r2SCAN run on Sc-Co-Ir compound Sc4CoIr2 in R-3m finished: average Bader charge of Sc = 1.50 e, average Bader charge of Co = -0.80 e, average Bader charge of Ir = -2.60 e
r2SCAN run on Sc6RhIn5 in Cmmm finished: electronic density of states at the Fermi level N(EF) = 0.53 per eV per atom
r2SCAN run on BaDy2PdO5 in P4/mbm finished: effective mass of electrons in the (001) plane = 5.8 m_0, effective electron mass in the c direction = 1.8 m_0
r²SCAN+SOC run on Fe-Co compound Fe5Co in C2/m finished: MAE density = 0.13 MJ/m³, MCA energy = 0.0093 meV per magnetic atom, magnetic anisotropy field HK = 0.13 T, hardness parameter κ = 0.16, upper limit of the energy product = 246 kJ/m³, spin magnetization = 2.52 T
r²SCAN+SOC run on Li2BiPaO6 (lithium bismuth protactinium oxide) in R-3 finished: energy separation of the spin-split valence bands = 0.00 meV, k-linear spin-splitting coefficient of the valence band = 0.00 eV Å, energy separation of the spin-split conduction bands = 0.00 meV, conduction-band spin-splitting coefficient α = 0.00 eV Å
r2SCAN run on Th7Pb in Fm-3m finished: Pb 6p electron count per atom (filled states) = 2.6, occupied Pb 6p band center relative to the Fermi level = -2.07 eV
r²SCAN+rVV10 run on NH4HPO3F in P-1 finished: N 2p electron count per atom (filled states) = 4.2, DOS-weighted average of E − E_VBM over occupied N 2p states = -6.28 eV, H 1s electron count per atom (filled states) = 0.4, DOS-weighted average of E − E_VBM over occupied H 1s states = -6.52 eV, P 3p electron count per atom (filled states) = 1.1, DOS-weighted average of E − E_VBM over occupied P 3p states = -4.82 eV
r²SCAN+U run on BaLaFeO4 in I4mm finished: density of states effective mass for electrons = 7.8 m_0, conduction-band effective DOS at room temperature = 5.5e+20 cm^-3, spacing of the two lowest conduction bands in the spin channel of the CBM = 0.02 eV, hole mass = 0.87 m_0, mh* (DOS) = 2.9 m_0, effective DOS Nv (T = 300 K) = 1.3e+20 cm^-3
r2SCAN run on SrMg2ZnIn in I4mm finished: spectral width of the indefinite-permittivity range = 0.00 eV, absorptive part ε2 of the interband dielectric function averaged from 800 to 2500 nm = 17
r2SCAN run on U-Mn compound U6Mn in I4/mcm finished: U 6d electron count per atom (filled states) = 2.7, occupied U 6d band center relative to the Fermi level = -2.23 eV, U 5f electron count per atom (filled states) = 3.0, occupied U 5f band center relative to the Fermi level = -0.98 eV, Mn 3d electron count per atom (filled states) = 5.7, occupied Mn 3d band center relative to the Fermi level = -2.00 eV
r2SCAN run on FeKP2S7 in C2 finished: electron effective mass = 5.40 m_0
r2SCAN run on perovskite-type Rh3ErB finished: real part of the dielectric function at 633 nm = 14, imaginary permittivity ε″ at 633 nm = 27
r2SCAN run on EuIr2B2 in Fddd finished: bare Drude plasma energy = 2.50 eV, smallest principal Drude plasma energy ħω_p = 2.02 eV, lowest plasmon energy = 16.19 eV, solar energy absorption of an opaque layer = 53 %, T_vis of a 10 nm film = 36 %, spectral width of the indefinite-permittivity range = 0.00 eV
HSE06 run on Zn(H2PO2)2·H2O in P21/c finished: calculated electronic band gap = 6.75 eV
r2SCAN run on ε-TiH2 finished: ΔEf = -0.54 eV per atom; vs measured: formation enthalpy -144 kJ/mol (the most negative of five values that differ by 15%)
r2SCAN run on CsRb2BO3 in Pmmn finished: electron effective mass along the b axis = 0.43 m_0, effective electron mass in the c direction = 0.48 m_0, electron effective mass me* along the a direction = 0.50 m_0